First-principles data

formula & symmetry & case & theory & remark & result & expt. \\
\hline
TaTiC2 & P4/mmm & - & DFT (PBEsol) & - & E_f -0.86 eV/atom & - \\
ordered W0.5Mo0.5N & P3m1 & - & PET-OMat-S (machine-learned potential) & without LO-TO splitting & ω_max(Γ) 619 cm-1 & - \\
Bi2AlSc & R-3m & - & PW91 & - & density of states within about 0.2 eV of the Fermi energy 0.556 states/eV per atom; Fermi velocity averaged over the Fermi surface 5.009 10⁵ m/s & - \\
PtNi & I41/amd & - & DFT (PBE) & - & density of states within about 0.2 eV of the Fermi energy 1.428 states/eV per atom; Fermi velocity averaged over the Fermi surface 2.557 10⁵ m/s; spin polarisation near the Fermi level -55.84 %; largest single-site spin moment (m_max) 0.705 μB; ħω_p (directional average) 5.223 eV; intraband plasma frequency ωp (E ∥ ab) 5.481 eV & Ni0.5Pt0.5 (alloy, Fm-3m): ordered moment = 0.28 μB (for Ni, magnetic diffuse neutron scattering) \\
Si3Ge2Sn & P3m1 & +1% uniaxial strain along [0001], other dimensions held & DFT (PBE) & - & mean nearest-neighbor separation 2.468 Å; minimum first-shell distance around Ge 2.426 Å; largest Ge–ligand distance in the first coordination shell 2.582 Å & - \\
Cs3YBr6 & Fm-3m & - & rSCAN & doubtful & directional harmonic mean hole mass ⟨1/mh*⟩⁻¹ 2.596 m₀ & - \\
AuNaTe & P63/mmc & -1% uniaxial strain along [0001] & vdW-DF & without LO-TO splitting & ω_max(Γ) 168 cm-1 & - \\
CuPt-ordered Ga0.5Al0.5As & - & -1% biaxial strain in the (0001) plane & DFT (PBE) & - & strain energy Es 2.369 meV/atom; average in-plane normal stress (+ tensile, − compressive) -1.553 GPa & - \\